## VReS3Te [P3m1], on the lattice of MoReS3Te
rMS-RPBEl results
DOS within ~0.2 eV of EF: 0.619 states/eV per atom
spin polarisation of the electronic states near the Fermi level: -26.83 %
max. atomic spin moment ms: 0.843 μB

## AuCsH3 [I4/mmm]
BLYP results
heat of formation: -0.25 eV per atom

## InGa2AsSb2 [Imm2], uniaxial ε_[001] = +4.5%, ε⊥ = 0
N12 results
remark: without LO-TO splitting
highest Γ-point phonon frequency: 215 1/cm

## GaGe2Sb [I-42d]
LDA results
remark: doubtful: it includes the strain energy of another functional's geometry
heat of formation: 0.04 eV per atom

## SnPb3Se4 [Cmmm], cell parameters taken from Ca3SnSe4
r²SCAN results
theoretical E_gap: 0.00 eV

## Fe2BiSbO8 [Immm]
r2SCAN+rVV10 results
V/N: 11.5 Å³/atom

## Lu2Sr3O5Te [P4/mmm]
GGA-PBEsol results
lowest optical-branch frequency at the BZ center (negative for an imaginary mode): -93.18 1/cm
optical absorption threshold at 10 per micron: 3.431 eV
reflectivity at 589 nm: 18.32 %
real refractive index (589 nm): 2.497
extinction coefficient k at 589 nm: 0.000
real refractive index (193 nm): 1.774

## AlZnTa2 [Amm2], +2% (001) biaxial strain
PET-MAD-S 1.6 (machine-learned potential) results
lowest optical-branch frequency at the BZ center (negative for an imaginary mode): 78.91 1/cm

## Cd5S3Te2 [I-4m2], -0.75% uniaxial strain along [001]
revPBE0 results
theoretical smallest valence-to-conduction band gap at the same k-point: 2.109 eV

## CoTi2 [I4/mcm], cell parameters taken from Zr2Co
GGA-PBEsol results
remark: without LO-TO splitting
highest Γ-point phonon frequency: 216 1/cm

## Al5In2As4Sb3 [R3m]
MACE-MPA-0 (machine-learned potential) results
heat of formation: -0.26 eV per atom

## AlCuNi [Cmcm], -2.4% (010) biaxial strain
HSE results
DOS within ~0.2 eV of EF: 0.216 states/eV per atom
elastic strain energy: 13.32 meV atom⁻¹
average in-plane stress (tensile positive): -7.935 GPa

## CoNiGe4 [Cmmm]
GGA-PBEsol results
V/N: 16.5 Å³/atom

## HgKTlTe [F-43m]
mBJ results
me*: 0.41 mₑ

## rock-salt ZnO [Fm-3m], -1.5% uniaxial strain along [111], other dimensions held
GGA-PBEsol results
elastic strain energy: 2.245 meV atom⁻¹
axial stress under uniaxial loading (tensile positive): -4.570 GPa

## HfZr3Se6Te2 [P3m1], +1.5% biaxial strain in the (0001) plane
rVV10 results
lowest optical-branch frequency at the BZ center (negative for an imaginary mode): 15.81 1/cm

## InSb2 [P-3m1]
GGA-PBEsol results
DOS within ~0.2 eV of EF: 0.544 states/eV per atom
mean carrier speed at the Fermi energy: 10.03 10⁵ m/s
intraband plasma frequency ωp (isotropic average): 8.418 eV
in-plane Drude plasma frequency: 8.179 eV
unscreened plasma frequency along c: 8.877 eV
direction-averaged ρλ: 8.602 10⁻¹⁶ Ω m²

## SnZn2SiN4 [I-4]
MACE-MPA-0 (machine-learned potential) results
modulus of rigidity (Hill average): 79.36 GPa
Young's modulus (Voigt–Reuss–Hill average): 202.1 GPa
second-order elastic constant C11: 205.9 GPa
second-order elastic constant C12: 115.7 GPa
second-order elastic constant C13: 120.4 GPa
second-order elastic constant C33: 211.5 GPa

## Bi2Sr2O2Te3 [C2/m]
r²SCAN results
remark: doubtful
harmonic average of the effective mass of holes over crystal directions: 0.277 mₑ

## Sn3TiS7Se [R3m]
MGGAC results
theoretical E_gap: 1.13 eV

## GaIn5AsPSb4 [Cm]
r²SCAN results
V/N: 31.3 Å³/atom

## GaMnIr2 [P4/mmm], cell parameters taken from Ir2ZnGa
mBEEF results
theoretical E_gap: 0.00 eV

## Ag5Al [P4/mmm], +0.75% uniaxial strain along [100]
r²SCAN results
DOS within ~0.2 eV of EF: 0.273 states/eV per atom
elastic strain energy: 0.364 meV atom⁻¹
axial stress under uniaxial loading (tensile positive): 0.626 GPa

## karelianite (divanadium trioxide), +0.8% uniaxial strain parallel to [0001]
SevenNet-0 (machine-learned potential) results
V/N: 10.8 Å³/atom
experimental value: unstrained V2O3 (R-3c): volume 9.91 Å³/atom (diffraction)